Calculated properties

Formula & Symmetry & System & Functional & Remark & Result & lab value \\
\hline
YFe₃ & R-3m & - & DFT-PBEsol & - & calculated band gap 0.00 eV & - \\
Rb₂CdI₃Cl & Immm & - & PBE+D3(BJ) & - & hole mass (harmonic mean over directions) 1.371 m_e & - \\
Sn₂CGe & P3m1 & - & DFT-PBE & - & density of states within about 0.2 eV of the Fermi level 0.214 states/eV per atom; mean Fermi velocity 3.944 10⁵ m/s & - \\
BaAg2SnS4 & I222 & (010) surface, 3.6 Å film & DFT (r2SCAN) & - & ionization potential 6.04 eV & - \\
GeBi₂Te₄ & R-3m & two-dimensional structure, 2-layer slab & DFT (LDA) & - & ionization potential 4.91 eV & - \\
TaNbN & P31m & C on the N site (site 2 of 2), substituted fraction x = 1/9 & DFT-PBEsol & - & substitution energy 1.40 eV & - \\
TiSi & Cmmm & Hf substituting for Ti, 1 in 16 & DFT-PBEsol & - & density of states within about 0.4 eV of the Fermi level 0.590 states/eV per atom & - \\
Ge₂SiCN₄O₂ & P1 & - & hybrid DFT (HSE06) & - & calculated band gap 5.16 eV & - \\
WMoS₂Se₂ & P3m1 & P on the S site (next to 3 Mo), 1-in-8 doping, with -1.5% equibiaxial strain parallel to (0001) & PBE+D3(BJ) & - & lattice constant a 3.165 Å; lattice constant c 12.28 Å; mean distance from the doped site to its 3 nearest neighbours 2.394 Å; change in volume per atom -1.543 % & - \\
K₂AgNbS₄ & Fddd & - & DFT-PBE & - & hole mass (harmonic mean over directions) 1.494 m_e & - \\
C15 HfFe₂ & Fd-3m & Cu on the Fe site, substituted fraction x = 1/16 & DFT-PBE & - & substitution energy 0.75 eV & - \\
TaVNbWO₈ & Imm2 & - & PET-OMat-S (machine-learned potential) & - & shear modulus (Hill average) 73.41 GPa; Young's modulus (Hill average) 194.5 GPa; highest zone-centre vibration of the computed cell 767.1 cm⁻¹ & - \\
tellurium dioxide (TeO₂) & P4₃2₁2 & - & WC & - & calculated widest gap near the Fermi level 2.719 eV; calculated gap between filled and empty levels 2.719 eV & optical gap = 3.75 eV (α) \\
Ge₅SSe₂Te₂ & Cm & (0 1 0) slab, 6.0 Å thick layer & HSEsol & doubtful: the cell's symmetry or starting geometry may have kept it from a lower structure & ionization potential 5.15 eV & - \\
GeSiO₄ & P2₁/c & - & PBE+D3(BJ) & - & calculated band gap 3.06 eV & - \\
tetragonal lanthanum dicarbide & - & (1 1 0) slab, 8.4 Å thick layer & DFT-PBE & - & surface energy 0.53 J/m² & - \\
IrNi₂Au & Pmmm & - & DFT-PBE & - & lattice constant a 2.734 Å; lattice constant b 3.569 Å; lattice constant c 5.581 Å; density 15.45 g/cm³; mean distance to the nearest neighbour 2.577 Å; shortest distance between two atoms 2.505 Å & - \\
TiMnO₃-II & - & - & DFT-PBEsol & - & largest spin moment on one atom 4.153 μB & ordered moment = 3.9 μB (for Mn, at 2 K, by neutron diffraction) \\
CdHgZnSe₃ & P3m1 & (11-20) slab, 6.4 Å thick layer & hybrid DFT (HSE06) & - & electron affinity 4.08 eV & - \\
TaWS4 & P-6m2 & neutral W vacancy, 24-atom cell & DFT (LDA) & - & density of states within about 0.4 eV of the Fermi level 0.641 states/eV per atom & - \\
zinc orthostannate (Zn₂SnO₄) & Pbam & - & HSE06@PBE & - & calculated smallest direct gap 3.068 eV & - \\
Cd₂Zn₂SiGeS₈ & C2/m & Sb on the Ge site, substituted fraction x = 1/4 & DFT-PBEsol & doubtful: it includes the strain energy of another functional's geometry & substitution energy 0.28 eV & - \\
C15 TaV₂ & - & neutral missing vanadium atom, supercell size: 24 atoms, chemical potential limit: Ta-rich & r2SCAN+SOC & doubtful: it includes the strain energy of another functional's geometry & formation energy 2.69 eV & - \\
titanium disulfide (TiS₂) & P-3m1 & two-dimensional structure, 2-layer slab & DFT (r2SCAN) & - & work function 5.89 eV & - \\
scandium nitride (ScN) & - & (001)-cut slab, thickness of about 14 Å, with substitution of the outermost Sc by In & WC & - & electron affinity 3.93 eV & - \\
Ni₂SeS & P3m1 & B on the S site, substituted fraction x = 1/9 & DFT (r2SCAN) & - & density of states within about 0.4 eV of the Fermi level 0.598 states/eV per atom & - \\
MgZnSSe & P3m1 & (11-20) slab, 8.1 Å thick layer & PBE+U & - & ionization potential 6.19 eV & - \\
CrB-type HfNi & - & (0 0 1) slab, 8.1 Å thick layer & DFT-PBE & - & density of states within about 0.2 eV of the Fermi level 0.870 states/eV per atom & - \\
HfNi4As2 & P42/mnm & (001) surface, 5.6 Å film & DFT-PBE & - & density of states within about 0.2 eV of the Fermi level 0.935 states/eV per atom & - \\
CuAu-ordered InGaP₂ & - & S on the P site, substituted fraction x = 1/16 & DFT (LDA) & doubtful: it includes the strain energy of another functional's geometry & substitution energy 0.09 eV & - \\
Hf₂S₂SeTe & P3m1 & I on the Te site, substituted fraction x = 1/4 & rev-vdW-DF2 & doubtful: it includes the strain energy of another functional's geometry & substitution energy -0.19 eV & - \\
gallium(II) sulfide (GaS) & P6₃mc & two-dimensional structure, 2-layer slab & HSE06@PBE & - & electron affinity 3.56 eV & - \\